When TiTa (Cmmm) (-1% biaxial strain in the (010) plane) is calculated with DFT (LDA), the density of states at the Fermi level is 1.845 states/eV per atom and the mean Fermi velocity is 3.445 10⁵ m/s.
We ran DFT-PBEsol on hafnium monosilicide (HfSi) (Pm-3m, cubic) and found that its density of states at the Fermi level is 1.258 states/eV per atom and its energy relative to the Pnma structure is 573.7 meV/atom.
We ran DFT-PBE on the Ru-Co-Ni compound Ru5Co3Ni2 (Cmmm, orthorhombic) and found that its density of states at the Fermi level is 1.227 states/eV per atom, its spin polarisation near the Fermi level is -4.69 % and its largest spin moment on one atom is 1.056 μB.
We ran AM05 on In2Zr4BO (P-3m1, trigonal) and found that its density of states at the Fermi level is 0.462 states/eV per atom.
We ran DFT-PBEsol on InSb (Immm) and found that its density of states at the Fermi level is 0.405 states/eV per atom, its mean Fermi velocity is 12.39 10⁵ m/s and its energy relative to the zinc blende structure is 58.53 meV/atom.
We ran DFT-PBE on C54 niobium disilicide and found that its density of states at the Fermi level is 0.322 states/eV per atom.
We ran DFT-PBEsol on Co2ZrSi2 (cobalt zirconium silicide) (I4/mmm, tetragonal) and found that its density of states at the Fermi level is 0.477 states/eV per atom.
When the Cu-Ga compound Cu7Ga (P2/m, monoclinic) is calculated with AM05, the density of states at the Fermi level is 0.303 states/eV per atom.
When ZrSeTe (P3m1, trigonal) (at a pressure of 2 GPa) is calculated with PBE+rVV10L, the density of states at the Fermi level is 0.276 states/eV per atom and the mean Fermi velocity is 4.240 10⁵ m/s.
We ran SCAN on RuWGeSi3 (P4mm, tetragonal) and found that its density of states at the Fermi level is 0.383 states/eV per atom.
We ran DFT (LDA) on AsGa2AlSb4 (P-4m2, tetragonal) and found that its density of states at the Fermi level is 0.149 states/eV per atom.
When zinc silicon nitride (ZnSiN2) (P-6m2, hexagonal) is calculated with optB86b-vdW, the density of states at the Fermi level is 0.270 states/eV per atom and the mean Fermi velocity is 5.136 10⁵ m/s.
We ran DFT (LDA) on ordered In0.625Ga0.375 (C2/m, monoclinic) and found that its density of states at the Fermi level is 0.400 states/eV per atom.
When Bi2SbTe3 (P-3m1, trigonal) is calculated with DFT-PBE, the density of states at the Fermi level is 0.548 states/eV per atom.
When CoSb6Te2 (P-62m) is calculated with DFT (LDA), the density of states at the Fermi level is 0.632 states/eV per atom.
When NaScBi2Sb2 (sodium scandium bismuth antimonide) (Amm2, orthorhombic) is calculated with DFT-PBE (remark: doubtful), the density of states at the Fermi level is 0.511 states/eV per atom.
We ran DFT-r2SCAN on Nb3CrN4 (niobium chromium nitride) (Imm2, orthorhombic) and found that its density of states at the Fermi level is 0.352 states/eV per atom.
We ran DFT-PBEsol on NiCoGeSi (P2_1, monoclinic) (-1.5% equibiaxial strain in (100)) and found that its density of states at the Fermi level is 0.453 states/eV per atom, its energy relative to the unstrained cell is 4.716 meV/atom and its mean in-plane stress, positive in tension is -4.364 GPa.
We ran DFT-PBE on ordered Ta0.5Nb0.5N (P-6m2, hexagonal) (at a pressure of 3 GPa) and found that its density of states at the Fermi level is 0.189 states/eV per atom and its mean Fermi velocity is 4.448 10⁵ m/s.
When PtNi3Ge4 (Pm) (+1.5% biaxial strain in the (001) plane) is calculated with vdW-DF-cx, the density of states at the Fermi level is 0.328 states/eV per atom.
When titanium digermanide (TiGe2) (Immm, orthorhombic) is calculated with DFT-PBE, the density of states at the Fermi level is 0.601 states/eV per atom and the mean Fermi velocity is 5.580 10⁵ m/s.
When PNbSe4 (Cmmm, orthorhombic) is calculated with DFT-PBEsol, the density of states at the Fermi level is 0.393 states/eV per atom.
When the Nd-Au-Ga-Bi compound Nd2Au2GaBi (P-6m2, hexagonal) is calculated with DFT-PBE, the density of states at the Fermi level is 7.919 states/eV per atom, the spin polarisation near the Fermi level is 95.00 % and the largest spin moment on one atom is 3.383 μB.
We ran DFT (LDA) on TiTaC2 (R-3m) and found that its density of states at the Fermi level is 0.298 states/eV per atom and its mean Fermi velocity is 7.263 10⁵ m/s.
We ran DFT (LDA) on the Hf-Nb-Ni compound HfNbNi2 (P4/mmm, tetragonal) (at a pressure of 3 GPa) and found that its density of states at the Fermi level is 1.023 states/eV per atom.
When delta′-NbN (P63/mmc) (-3% biaxial strain in the (11-20) plane, other dimensions held) is calculated with DFT-r2SCAN, the density of states at the Fermi level is 0.168 states/eV per atom and the mean Fermi velocity is 5.362 10⁵ m/s.
When Si4Ge3C (P-43m, cubic) is calculated with AM05, the density of states at the Fermi level is 0.046 states/eV per atom.
We ran DFT-PBEsol on Ti (Im-3m) and found that its density of states at the Fermi level is 2.054 states/eV per atom and its mean Fermi velocity is 3.115 10⁵ m/s.
We ran DFT-PBE on HfSiCSn (P3m1) and found that its density of states at the Fermi level is 0.675 states/eV per atom.
When CuZnSn2O6 (R3) is calculated with PBE+D3, the density of states at the Fermi level is 0.464 states/eV per atom, the spin polarisation near the Fermi level is -99.46 % and the largest spin moment on one atom is 0.647 μB.
Measurements on Ni (Fm-3m) find a shear modulus of 77 GPa (approximate), a Young's modulus of 210 GPa (approximate) and a C11 of 250.8 GPa (10 MHz pulse-echo). We ran DFT-r2SCAN on Ni (Fm-3m) and found that its density of states at the Fermi level is 1.193 states/eV per atom, its mean Fermi velocity is 3.686 10⁵ m/s, its spin polarisation near the Fermi level is -76.87 %, its shear modulus (Hill average) is 111.1 GPa, its Young's modulus (Hill average) is 285.5 GPa and its elastic constant C11 is 315.0 GPa.
We ran revPBE on B2 NiMn (Pm-3m) (at 8 GPa) and found that its density of states at the Fermi level is 0.784 states/eV per atom, its mean Fermi velocity is 3.506 10⁵ m/s, its spin polarisation near the Fermi level is -70.36 % and its largest spin moment on one atom is 3.337 μB.